According to r²SCAN, WTaSi₂ (R3̄m) has a formation enthalpy of 0.31 eV/atom.
According to GGA-PBEsol, Al₂Au₅Ca₂ (P4/mmm) has a volume of 19.8 Å³/atom.
According to HSE06+BSE, BaSP₂O₈ (C2/m) has an Eb (lowest direct exciton) of 0.709 eV, an energy of the first bright exciton of 3.297 eV and a RI at 589 nm (incl. excitons) of 2.068.
According to rev-vdW-DF2, Pt₅SSe₈Te (P3m1) (-1% biaxial strain parallel to (0001)) has an energy relative to the unstrained structure of 1.944 meV per atom and an average in-plane normal stress (+ tensile, − compressive) of -1.626 GPa.
At the GW (G₀W₀@HSE06) level, GaInBaO₄ (Imma) shows a theoretical band gap of 3.31 eV.
According to HSE06+BSE, C7H6FN3O4S2 (P1) (+2.4% biaxial strain in the (001) plane) has an Eb (lowest direct exciton) of 1.750 eV, an energy of the first bright exciton of 3.192 eV and a RI at 589 nm (incl. excitons) of 1.852.
According to r2SCAN+rVV10+SOC, UCoGa5 (P4/mmm) (+0.5% biaxial strain in the (001) plane) has a theoretical band gap of 0.00 eV. In experiments on unstrained UCoGa5 (P4/mmm), the band gap is 0 eV (a metal, no gap).
According to PBEsol+D3(BJ), C₁₀H₈ (P2₁/c) has a volume of 8.8 Å³/atom. In experiments on C10H8 (P21/c), the volume is 10.22 Å³/atom (173 K, diffraction).
According to HSE, GaPd₂Ti₂Sb (Ama2) (external pressure of 2.5 GPa) has a lattice constant a of 8.483 Å, a unit cell dimension b of 8.506 Å, a c-axis lattice parameter of 12.00 Å, a D_calc of 7.673 g cm⁻³ and a mean nearest-neighbor separation of 2.550 Å.
At the LDA level, CH4P2Te (P21212) (at 0.5 GPa) shows a volume of 14.2 Å³/atom.
At the PBEsol+U level, MnK₃O₄ (I4̄2m) shows a max. atomic spin moment ms of 1.891 Bohr magnetons.
At the HSE06+D3(BJ) level, Sc4SSeTe4 (Cm) shows a theoretical band gap of 1.27 eV.
According to EAM (force field), Mo₃W₄ (I4/mmm) (+1% [110] uniaxial strain) has a volume of 15.9 Å³/atom.
At the GGA-PBEsol level, GaHf₆N (R3̄) shows a volume of 18.4 Å³/atom.
At the r2SCAN-L level, Co₂C (Pnnm) (-2.25% axial strain along [100] at fixed cross-section) (remark: doubtful: the average over energy may be far from the value at the Fermi level itself, and can even change the other way) shows a D(E) averaged from about 0.2 eV below to about 0.2 eV above EF of 0.878 states/eV per atom.
According to WC, Sr₃AsClBr₂ (P4/mmm) (-0.5% biaxial strain parallel to (001)) has a theoretical band gap of 1.45 eV.